Calculated properties

[AM05] Cs₂Cu₂HfTe₄ in C222 (remark: doubtful: it includes the strain energy of another functional's geometry): energy of formation = -0.62 eV/atom
[LC-ωPBE] WAlO4 in C2/m: onset of strong absorption (10 per μm) = 9.397 eV, reflectance at 589 nm = 9.832 %, refractive index at 589 nm = 1.914, extinction coefficient at 589 nm = 0.000, refractive index at 193 nm = 2.098, extinction coefficient at 193 nm = 0.000
[PBEsol] Sr₄BaO₅ in I4/m: volume = 17.7 Å³/atom
[SCAN] V₅Al in C2/m, at the lattice parameters of Cr₅Al: density of states within about 0.2 eV of the Fermi level = 1.243 states/eV per atom
[GAM] Ba₂CuO₃ in Immm: reflectance at 589 nm = 11.13 %, refractive index at 589 nm = 1.987, extinction coefficient at 589 nm = 0.148, refractive index at 193 nm = 2.170, extinction coefficient at 193 nm = 0.752
[HSE06] TaSn₂S₂Se₄ in P3m1: density of states within about 0.2 eV of the Fermi level = 0.190 states/eV per atom
[HSE06] Pr₂Zr₂O₅S₂ in I4/mmm: largest spin moment on one atom = 1.902 μB
[GAM] MgCdScN in P2/m: theoretical band gap = 0.00 eV
[HSE06] Na₂PbI₄ in Cmmm: volume = 40.1 Å³/atom
[PBEsol] MgZrPdCd in F-43m: density = 7.536 g/cm³, mean distance to the nearest neighbour = 2.882 Å, lattice constant a = 6.655 Å, mean distance from the Cd site to its 8 nearest neighbours = 2.882 Å
[MACE-MPA-0 (machine-learned potential)] MgSnZn₂O₄ in P2/m: energy of formation = -1.54 eV/atom
[r2SCAN] Pt3Si4 in C2/m: density of states within about 0.2 eV of the Fermi level = 0.318 states/eV per atom
[PET-OMAD-S+D3(BJ) (machine-learned potential)] C₆H₆BrN in P2₁/m, at 6 GPa: volume = 8.2 Å³/atom; vs experimental value: C6H6BrN (P21/m) at ambient pressure: volume = 11.43 Å³/atom (120 K, diffraction)
[PBEsol] Ga₂AlPSe₃ in Cm, at the lattice parameters of Ga₂AlAsSe₃: mean electron mass = 0.12 m_e
[r2SCAN] YAg5 in C2/m: energy of formation = -0.11 eV/atom
[HISS] infinite-layer SrCuO₂, ε = +1.5% along [001], all other strain components zero: theoretical band gap = 0.00 eV; vs experimental value: unstrained SrCuO2 (phase not stated): optical gap = 1.8 eV
[HSE06] Mg₃ZnO₄ in R-3m (remark: doubtful: it includes the strain energy of another functional's geometry): energy of formation = -2.50 eV/atom
[PBEsol] Fe6Co2MnNi in I4mm, I4mm order with 71% unlike pairs: net moment = 1.98 μB/atom
[r2SCAN+D3(BJ)] C₃S₈ in P-1, at 1 GPa: lattice constant a = 4.201 Å, lattice constant b = 9.015 Å, lattice constant c = 11.51 Å, density = 2.299 g/cm³, mean distance to the nearest neighbour = 1.742 Å, shortest distance from S to its first shell of neighbours = 1.646 Å; vs experimental value: C3S8 (P-1): a = 4.42, b = 9.136, c = 11.762 Å (X-ray diffraction, on the paper's own axes)
[r2SCAN] Ti₅Se₄ in I4/m, at 2.5 GPa: volume = 17.7 Å³/atom
[PBEsol+DMFT] Fe₂Ni₉Sn in P4/mmm: largest lasting moment of a d shell in the paramagnet = 2.545 μB, largest instantaneous moment of a d shell = 2.764 μB
[rSCAN] Sc₆RuTe₂ in P-62m, [1-100] axis strained uniaxially by -0.75% (remark: doubtful: the cells may differ in a second way, such as a distortion that only some of them made, so their differences needn't come from the stated change): density of states within about 0.2 eV of the Fermi level = 0.919 states/eV per atom
[PET-OMat-S (machine-learned potential)] Cr3CoAl4 in P4/mmm: volume = 13.3 Å³/atom
[LAK] Zr₂Fe₂GeSb in I-42d, NSP calculation: density of states within about 0.4 eV of the Fermi level = 1.330 states/eV per atom